We ran r2SCAN on Lu2SiO5 (P21/c) and found that its average volume per atom is 12 Å^3/atom. Experimentally, Lu2SiO5 (P21/c) has a volume of 12.04 Å³/atom (diffraction).

We ran r2SCAN on tetragonal ordered Ge0.6875Si0.3125O2 (P-4) and found that its average volume per atom is 16 Å^3/atom.